Computed values

[DFT (r2SCAN)] Al4Au3GaLa2 [P-4m2, tetragonal]: lattice constant a = 4.421 angstrom, c-axis lattice parameter = 10.56 angstrom
[DFT (r2SCAN)] Ge7Si5Sn2 [P1, triclinic], point defect As_Ge (site 2 of 7), 1 in every 14 substituted: lattice constant a = 4.042 angstrom, b-axis lattice constant = 9.038 angstrom, c-axis lattice parameter = 9.905 angstrom, average nearest-neighbor distance at the 4-coordinate dopant site = 2.544 angstrom, relative change in volume per atom = 0.278 %
[hybrid DFT (HSE06)] Al3BNP3 [Cm], (010) surface, 5.2 Å film: electron affinity (EA) = 4.80 eV
[DFT (r2SCAN)] NiTi [Immm, orthorhombic]: volume per atom = 13.6 Å³ per atom; vs experiment: NiTi (P21/m): volume 13.68 Å³/atom (diffraction)
[MS2] C2SiTi [P-4m2, tetragonal], neutral point defect Ti_Si, 32-atom supercell, elemental reference states (remark: doubtful: it includes the strain energy of another functional's geometry): formation energy E_f = 0.36 eV
[DFT-PBEsol] AgCd2In2NaS6 [Pm, monoclinic]: shear modulus (VRH average) = 12.86 GPa, aggregate Young's modulus Y (VRH) = 35.65 GPa, polycrystalline Poisson's ratio ν (Hill average) = 0.386, polycrystalline longitudinal elastic wave velocity vl = 4.010 km s⁻¹, polycrystalline transverse sound velocity = 1.730 km s⁻¹, Debye temperature from elastic wave velocities = 198.9 K
[GW (G0W0@r2SCAN)] ordered W0.25Mo0.75S1.5Te0.5 [Pm, monoclinic], neutral point defect V_Te (next to 3 Mo), 24-atom host supercell: theoretical width of the largest electronic gap close to EF = 0.535 eV, theoretical energy of the lowest unoccupied state relative to the highest occupied state = 0.535 eV
[hybrid DFT (HSE06)] Hf4N6TiZr [P-1, triclinic]: near-Fermi-level density of states (DOS, window half-width ≈ 0.4 eV) = 0.284 states/eV per atom
[rev-vdW-DF2] AsBiZr2 [P63/mmc, hexagonal], point defect Mg_Bi, 1 in every 8 substituted (remark: doubtful: it includes the strain energy of another functional's geometry): substitutional energy = 2.03 eV
[hybrid DFT (HSE06)] ordered In0.5Al0.5P0.5Sb0.5 [Cm, monoclinic], neutral point defect V_Al (site 3 of 4), 32-atom host supercell: theoretical energy of the lowest unoccupied state relative to the highest occupied state = 0.000 eV
[hybrid DFT (HSE06)] Ta2W2VC5 [I4/mmm] (remark: doubtful: it includes the strain energy of another functional's geometry): heat of formation = -0.28 eV atom⁻¹
[DFT (r2SCAN)] ordered Hf0.5Ti0.5CoCuAl [P-4m2, tetragonal], neutral point defect V_Al (14-fold site), 32-atom supercell, elemental reference states: formation energy E_f = 3.29 eV
[hybrid DFT (HSE06)] AgInBi [Immm], (100) surface, 6.2 Å film (remark: doubtful: it includes the strain energy of another functional's geometry): surface energy = 0.51 J m⁻²
[hybrid DFT (HSE06)] Au4In2Sb [P21/m], neutral In interstitial, 28-atom cell, from the pure elements (remark: doubtful: it includes the strain energy of another functional's geometry): formation energy E_f = 0.76 eV
[DFT (r2SCAN)] Pb3Se5Sn2, thin (010)-oriented layer, approx. thickness: 9 Å, orientation: {100} (parent cubic basis), substitution: Mg for outermost Sn: theoretical energy gap = 0.71 eV
[PBEsol+D3] AlNaSe2 [I-42d, tetragonal], (110)-oriented surface, slab thickness = 9.4 Å (remark: doubtful: it includes the strain energy of another functional's geometry): surface energy = 0.64 J m⁻²